Zn2CdMg4STe6 (Cm) by EV93 -> theoretical band gap E_g 1.9 eV
FeAsP (#10), lattice fixed to that of RuAsP by B1WC -> theoretical band gap E_g 1.3 eV
BaCa4Bi2O2 (Pmm2) by r²SCAN -> theoretical band gap E_g 0.7 eV
AlB2Sb3 (#186) by sX-LDA -> theoretical band gap E_g 0.0 eV
LaOsAl4 (#51), +2.4% equibiaxial strain in (010), other strain components zero by GGA-PBEsol -> theoretical band gap E_g 0.0 eV
Au4CuBi4 (#121) by r²SCAN+D3(BJ)+SOC -> theoretical band gap E_g 0.0 eV
ZrTaMo4 (Cmmm) by LDA -> theoretical band gap E_g 0.0 eV
Ca6SiGeO2 (#123) by r²SCAN -> theoretical band gap E_g 0.2 eV [lab value: Ca6SiGeO2 (alloy, Pnma): band gap = 0.84 eV (diffuse reflectance)]
InBiSb2S3Te3 (#6) by HSE06+D3(BJ) -> theoretical band gap E_g 0.6 eV
Fe4ZnGa3 (#166), -0.8% strain applied along the [1-100] axis by HSE06 -> theoretical band gap E_g 0.0 eV
Mg5ZnSe3Te3 (#156) by LDA -> theoretical band gap E_g 1.5 eV
SO2 (#4) by QSGW -> theoretical band gap E_g 7.3 eV
MnGeCl4 (#12) by r²SCANh -> theoretical band gap E_g 3.9 eV
Ti4FeCo3 (#123) by r²SCAN (remark: doubtful) -> theoretical band gap E_g 0.0 eV
MgCdSe2 (#123) by r²SCAN (remark: doubtful: the gap is so narrow that the bands may be crossed or inverted) -> theoretical band gap E_g 0.0 eV
CuAgAsO3 (#7) by GGA-PBEsol -> theoretical band gap E_g 0.8 eV
MoS3 (#60) by HSE06 -> theoretical band gap E_g 1.6 eV
Cd3HgTe4 (#42) by HSE06 -> theoretical band gap E_g 1.1 eV [lab value: Cd0.75Hg0.25Te (alloy, F-43m): optical gap = 1.15 eV (film, electrodeposited as x = 0.72, annealed at 300 C with Hg loss, optical absorption)]
Gd4PtHg2Ga (Pmmm) by HISS -> theoretical band gap E_g 0.0 eV
CdZrSi2O7 (C2) by M08-SO -> theoretical band gap E_g 8.3 eV
La2O3 (#62) by GGA-PBEsol -> theoretical band gap E_g 2.4 eV [lab value: La2O3 (P-3m1): band gap = 5.4 eV]
Ag2ReCl6 (#225) by HSE12 -> theoretical band gap E_g 2.6 eV
C6H8O2 (#15), P = 8 GPa by TASK -> theoretical band gap E_g 2.6 eV
CaTiF6 (#225), +2% equibiaxial strain in (001) by r²SCANh -> theoretical band gap E_g 6.4 eV
LuTaO4 (I41/a), at 20 GPa by HSE06 -> theoretical band gap E_g 5.9 eV
TaWMo4CuIr (Pmm2), +3% biaxial strain in the (010) plane by HSE06 -> theoretical band gap E_g 0.0 eV
AlScGe2O7 (C2) by MS1 -> theoretical band gap E_g 4.5 eV
Al4CO4 (#36) by HSE06@PBE -> theoretical band gap E_g 5.1 eV
Ba2GeSe4 (#11), +1% equibiaxial strain in (100) by HSE06 -> theoretical band gap E_g 2.5 eV
Mo3WO12 (#8) by LDA -> theoretical band gap E_g 1.6 eV
Hf4CoGa (#124) by HSE06 -> theoretical band gap E_g 0.0 eV
RbCdCl2Br (#123), +2% strain applied along the [001] axis by r²SCAN0 -> theoretical band gap E_g 3.9 eV